GGA-PBE run on Fe (I4/mmm, No. 139) finished: mean atomic volume = 11 Å³/atom [experiment: Fe (Im-3m): volume 11.76 Å³/atom (298 K, diffraction)]
r²SCAN run on BaNbO3 (Pm-3m), at 20 GPa finished: mean atomic volume = 13 Å³/atom [experiment: BaNbO3 (Pm-3m) at ambient pressure: volume 13.18 Å³/atom (diffraction)]
SevenNet-0+D3(BJ) (machine-learned potential) run on LiInBr4 (Cmmm) (remark: without LO-TO splitting) finished: highest optical phonon frequency at Γ = 261 cm-1
r²SCAN run on GaAl5P3As3 (P3m1, No. 156), biaxially strained by -1% in the (0001) plane finished: directionally averaged hole effective mass (harmonic mean) = 0.328 mₑ, elastic strain energy = 2.567 meV/atom, avg. in-plane stress (+ = tension) = -1.927 GPa
LDA+U run on Ga2OTeI2 (Pmm2, No. 25) finished: DOS within ~0.2 eV of E_F = 0.153 states/eV per atom
revTPSS run on monoclinic HfO2 (P21/c), -1.5% biaxial strain in the (100) plane finished: calculated minimum vertical band gap = 4.040 eV [experiment: unstrained HfO2 (monoclinic, P21/c): smallest direct gap 5.61 eV (powder, 300 K, diffuse reflectance)]
GGA-PBEsol run on FePtPdNi (P2/m, No. 10), +1.5% [100] uniaxial strain finished: mean atomic volume = 13 Å³/atom
PBE+D3(BJ) run on TiReS2Te2 (P-6m2) finished: formation energy from the elements = -0.4 eV atom⁻¹
LDA run on AlTaO4 (C2/c, No. 15), at 3 GPa (remark: doubtful: it includes the strain energy of another functional's geometry) finished: ΔH relative to P-4m2 = -154.1 meV/atom
LDA run on BiTaO4 (I41/amd), -3% uniaxial strain along [001], other dimensions held finished: calculated minimum vertical band gap = 3.235 eV [experiment: unstrained BiTaO4 (P-1): band gap 3.06 eV (powder, UV-vis diffuse reflectance)]
revPBE run on ZnSiN2 (P3m1, No. 156) finished: B_0 = 155 GPa
PET-OMAD-S (machine-learned potential) run on CoNiAl2 (P4/mmm, No. 123) finished: mean atomic volume = 11 Å³/atom